monoclinic Na2Ca3Sb4 (space group No. 14) was studied in HSE06, where its computed band gap equals 0.94 eV.
cubic Cs2PoBr6 (space group No. 225) was studied in r2SCANh, where its computed band gap equals 3.40 eV.
tetragonal LiTi2Tc (space group No. 123) was studied in r2SCAN, where its computed band gap equals 0.00 eV.
Within HSE06, orthorhombic LiAg2Te (space group No. 63) is found to have a computed band gap of 0.00 eV.
Within r2SCAN, NaCl-type ErP (remark: 4f levels left out) is found to have a computed band gap of 0.00 eV.
Within PBE, orthorhombic Sr3BrCl2F3 (space group No. 59) is found to have a computed band gap of 5.54 eV.
monoclinic Rb2AsS3 (space group No. 12) was studied in HSE06, where its computed band gap equals 2.95 eV.
ZnBr2 (space group P63mc) was studied in HSE06, where its computed band gap equals 4.55 eV.
Within r2SCAN, tetragonal Rh4CuAl3 (space group No. 139) is found to have a computed band gap of 0.00 eV.
monoclinic MnFeO(AsO4) (space group No. 15) was studied in r2SCAN, where its computed band gap equals 0.00 eV.
Within HSE06, rhombohedral ordered K0.5Na0.5NiF3 (space group No. 155) is found to have a computed band gap of 6.28 eV.
Within HSEsol, monoclinic LiAl2Te3I (space group No. 8) is found to have a computed band gap of 2.65 eV.
příbramite (CuSbSe2) was studied in HSEsol, where its computed band gap equals 1.26 eV. Measurements on it find an optical gap of 1.05 eV (orthorhombic, single crystal, solvothermally grown).
tetragonal BaAg2SnS4 (space group No. 121) was studied in r2SCAN, where its computed band gap equals 0.63 eV. In experiments on BaAg2SnS4 (I222), the band gap is 1.77 eV (powder, UV-Vis-NIR diffuse reflectance).
Within HSE06, orthorhombic TlBi3O4I2 (space group No. 38) is found to have a computed band gap of 2.18 eV.
Within r2SCAN, cubic Fe3As (space group No. 225) is found to have a computed band gap of 0.00 eV.